compound	space group	case	method	average volume per atom [Å3/atom]	observed
rhombohedral SrTeF$_6$	R$\bar{3}$, No. 148	-	r2SCAN	13.7	-
monoclinic CaRuSb$_2$Te$_6$	Pm, No. 6	-	r2SCAN	31.0	-
MgPo	Fm-3m	-	r2SCAN	28.9	-
Nb3N	C2/m	-	r2SCAN	15.0	-
triclinic Ge$_3$Se$_7$	P$\bar{1}$, No. 2	-	r2SCAN+rVV10	29.7	-
rhombohedral strontium hexafluorosilicate	R$\bar{3}$m, No. 166	-	PBE0	11.9	-
thiospinel CuTi$_2$S$_4$	-	-	r2SCAN	17.8	volume = 17.89 Å³/atom (293 K, diffraction)
triclinic GeSeS	P$\bar{1}$, No. 2	-	r2SCAN+rVV10	26.7	-
BaYO(BO3)	No. 14	-	HSE06	14.4	-
hexagonal Nb$_2$InSn	P$\bar{6}$m2, No. 187	-	r2SCAN	23.6	-
monoclinic antimony trioxide	P2$_1$/m, No. 11	non-spin-polarized	r2SCAN+rVV10	20.2	Sb2O3 (Fd-3m): volume = 17.34 Å³/atom (diffraction)
monoclinic Cu$_2$CoSe$_3$	Cc, No. 9	-	HSE06+D3	20.1	-